Calculated properties

At the GGA-PBEsol level, Li2LaBiSe4 (P2/m) shows an atomic volume of 24.1 Å^3/atom. At the r²SCAN level, MoPtNi2 (Pmm2) (remark: doubtful: the k-mesh, or the interpolation on it, may be too coarse) shows an electrical resistivity at 300 K of 16.4 μΩ-cm. According to GGA-PBEsol, Rb2HgSnTe4 (I-42m) has a ΔH_f of -0.55 eV/atom. According to SOGGA11, Rb2TeBr4I2 (I4/m) has a ΔH_f of -0.91 eV/atom. According to r²SCAN, Ba2CN2BrI (Cm) (under an applied pressure of 1.5 GPa) has a longest center-to-vertex distance in the Br coordination polyhedron of 3.323 angstrom and a relative volume variation of -6.463 %. Experimentally, CuInS2 (I-42d) has a volume of 21.20 Å³/atom (diffraction). At the r²SCAN level, CuInS2 (Pmn21) shows an atomic volume of 21.3 Å^3/atom. At the HSE level, Rb2TiCl4Br2 (I4/mmm) (+2.4% biaxial strain in the (001) plane) (remark: without LO-TO splitting) shows a top zone-centre optical mode of 332 1/cm. At the HISS level, Lu2Ni2Al (Immm) shows an atomic volume of 17.7 Å^3/atom.